| Formula | Symmetry | Case | Functional | Remark | Result | expt. |
|---|---|---|---|---|---|---|
| NbTi3Si2Ge2 | #47 | at 7.5 GPa | rSCAN | - | density of states within about 0.2 eV of the Fermi level 0.531 states/eV per atom | - |
| ZnHfO3 | Cm | - | SevenNet-l3i5 (machine-learned potential) | without LO-TO splitting | highest zone-center phonon 734 cm⁻¹ | - |
| 1T-RhTe2 | P-3m1 | +2.4% biaxial strain in the (0001) plane | PBE+rVV10L | - | volume 24.6 Å³ per atom | unstrained RhTe2 (Pa-3): volume = 22.27 Å³/atom (diffraction) |
| TaVS5 | Pmm2 | +1.5% shear strain between [100] and [010] | optB88-vdW | - | density of states within about 0.2 eV of the Fermi level 0.282 states/eV per atom; energy relative to the unstrained cell 0.372 meV/atom; shear stress 0.324 GPa | - |
| GaB3P4 | #38 | Ima2 order | r2SCAN meta-GGA | doubtful: it includes the strain energy of another functional's geometry | formation energy -0.27 eV per atom | - |
| Pt2CuAl | #123 | +3% uniaxial strain along [110] | DFT (PBEsol) | - | volume 13.8 Å³ per atom | - |
| Pb2BiTaO6 | #123 | - | MACE-MPA-0 (machine-learned potential) | - | volume 15.6 Å³ per atom | - |
| H12CuPbN2O6 | P-1 | - | r2SCAN+D3(BJ) | doubtful | hole mass (harmonic mean over directions) 3.290 m_e | - |
| ordered InGa0.5Al0.5O3 | #187 | - | DFT (PBEsol) | without LO-TO splitting | highest zone-center phonon 717 cm⁻¹ | - |
| NaLaTi2Se6 | #38 | - | rSCAN | - | formation energy -1.36 eV per atom | - |
| ordered In0.5Ga0.5AlO3 | #146 | - | DFT (PBEsol) | - | formation energy -2.43 eV per atom | - |
| rutile TiO2 | - | - | LDA (VWN) | - | calculated band gap 1.75 eV | band gap = 3.03 eV (rutile, bulk) |
| Pt3TeS2Se3 | - | sheet, +2% biaxial strain in its plane | DFT (PBEsol) | - | energy relative to the unstrained cell 9.116 meV/atom; mean in-plane stress, positive in tension 1.847 N/m | - |
| Ta3W2C5 | I4/mmm | - | DFT (PBEsol) | doubtful: it includes the strain energy of another functional's geometry | formation energy -0.37 eV per atom | - |
| Pb2ZrRuO6 | P4/mmm | - | HSE06 hybrid DFT | - | largest spin moment on one atom 1.497 μB | - |
| PdNiSi2 | #31 | +1% uniaxial strain along [001] | DFT-LDA | - | volume 13.1 Å³ per atom | - |
| SnGe7 | Cm | - | DFT (PBE) | - | volume 25.4 Å³ per atom | - |
| ordered Hf0.5Ti0.5SSe | #5 | - | DFT (PBEsol) | - | electron effective mass 1.28 electron masses | - |
| SnGe2SeTe2 | P-3m1 | - | PET-OMat-S (machine-learned potential) | - | shear modulus (Hill average) 26.42 GPa; Young's modulus (Hill average) 66.46 GPa; elastic constant C11 78.01 GPa; elastic constant C12 21.88 GPa; elastic constant C13 36.12 GPa; elastic constant C33 67.17 GPa | - |
| half-Heusler TaFeSb | - | - | GW (G0W0 from PBE) | - | calculated band gap 0.55 eV | band gap = 0.53 eV (room-temperature FTIR reflectance) |
| chalcopyrite AgAlTe2 | - | +1.6% biaxial strain in the (001) plane, other dimensions held | DFT (PBE) | - | mean distance to the nearest neighbour 2.725 Å; shortest distance from Te to its first shell of neighbours 2.684 Å; longest distance from Te to its first shell of neighbours 2.850 Å | - |
| Ni3NF12 | #229 | - | PBE+U | - | lattice constant a 7.589 Å | - |
| B2 CoGa | Pm-3m | - | r2SCAN meta-GGA | - | formation energy -0.20 eV per atom | formation enthalpy = -71 kJ/mol (B2) |
| ordered CdS0.4Se0.4Te0.2 | #44 | - | SevenNet-l3i5 (machine-learned potential) | - | volume 29.4 Å³ per atom | - |